urea phase IV (CH4N2O) by TASK -> mean electron mass 3.57 m_e
Sc2ZrTaN4 (No. 10) by r2SCAN meta-GGA -> energy of formation -1.93 eV/atom
MoSn3S4Se4 (No. 6) by vdW-DF-cx (remark: doubtful: it includes the strain energy of another functional's geometry) -> energy of formation -0.49 eV/atom
ZrTaSe2Te2 (P-3m1) by OFR2 (remark: doubtful: it includes the strain energy of another functional's geometry) -> energy of formation -0.92 eV/atom
C8H5ClN4 (No. 2), at 4.5 GPa by DFT-LDA -> hole mass (harmonic mean over directions) 1.910 m_e
CsCdGaP2 (No. 12) by DFT (PBEsol) (remark: doubtful) -> hole mass (harmonic mean over directions) 0.816 m_e
CrFe3Te4 (No. 215), -3% biaxial strain in the (001) plane by DFT (PBEsol) -> net moment 0.86 μB/atom
SrAu3 (No. 166) by PET-OMat-S (machine-learned potential) (remark: without LO-TO splitting) -> top optical phonon 128 cm-1
W3S2Se2Te2 (No. 156), at 1.5 GPa by rev-vdW-DF2 -> hole mass (harmonic mean over directions) 0.965 m_e
LaNiO3 (No. 74) by r2SCAN meta-GGA -> volume 11.1 Å³/atom; vs measured: LaNiO3 (R-3c): volume = 11.30 Å³/atom (diffraction)
AlMo (I41/amd) by HSE06 hybrid DFT -> density of states within about 0.4 eV of the Fermi level 0.229 states/eV per atom, energy relative to the C2/m structure -62.16 meV/atom
RbCaSbI6 (No. 149) by HSE06 hybrid DFT -> elastic constant C33 7.31 GPa, elastic constant C44 3.57 GPa, Poisson's ratio (Hill average) 0.321, longitudinal speed of sound in a polycrystal 1.865 km/s, transverse speed of sound in a polycrystal 0.958 km/s, elastic Debye temperature 86.82 K
CrCo (No. 62) by r2SCAN meta-GGA -> density of states within about 0.2 eV of the Fermi level 1.144 states/eV per atom
Ca2MnS3 (No. 12), at 6 GPa by r2SCAN meta-GGA -> net moment 0.00 μB/atom
Fe2ZnSi (No. 123), +3% uniaxial strain along [001] by TPSS -> density of states within about 0.2 eV of the Fermi level 0.938 states/eV per atom, mean Fermi velocity 2.692 10⁵ m/s, spin polarisation near the Fermi level -64.25 %, largest spin moment on one atom 0.799 μB
ZrTi3Si3Ge (No. 6), +1.8% shear strain between [100] and [010] by HSEsol -> calculated band gap 0.00 eV
CH3N3O2S (No. 2), +2% uniaxial strain along [001] by rVV10 -> volume 11.2 Å³/atom; vs measured: unstrained CH3N3O2S (P-1): volume = 11.45 Å³/atom (120 K, diffraction)
V5C3P2 (No. 166) by PET-OMAD-S (machine-learned potential) -> energy of formation -0.74 eV/atom
PbSnZnSe3 (No. 107), at 2 GPa by HSE06 hybrid DFT (remark: doubtful: the average over energy may be far from the value at the Fermi level itself, and can even change the other way) -> density of states within about 0.2 eV of the Fermi level 0.064 states/eV per atom
BaCaY4O8 (No. 216) by DFT (PBEsol) -> lowest optical phonon at the zone centre (negative if imaginary) 101.0 cm⁻¹, mean electronic relative permittivity 3.885, long-wavelength refractive index (mean over directions) 1.971, birefringence (extraordinary less ordinary index) 0.000
V2Mn4GeSi (No. 123) by HSE06 hybrid DFT -> bulk modulus 262 GPa
Sr3SiO (No. 62), -2.4% biaxial strain in the (001) plane by HSE06 hybrid DFT -> calculated band gap 0.74 eV; vs measured: Sr3SiO (Pnma): optical gap = 0.84 eV (from a Tauc plot for a direct gap, at room temperature, by diffuse reflectance, on a pressed powder)
Co2Pt2Ni3Al7 (No. 123), -1% biaxial strain in the (001) plane by DFT (PBEsol) -> volume 12.3 Å³/atom
AgNaZnSiTe4 (No. 82) by DFT (PBEsol) -> elastic constant C33 59.65 GPa, elastic constant C44 5.98 GPa, Poisson's ratio (Hill average) 0.393, longitudinal speed of sound in a polycrystal 3.132 km/s, transverse speed of sound in a polycrystal 1.313 km/s, elastic Debye temperature 141.1 K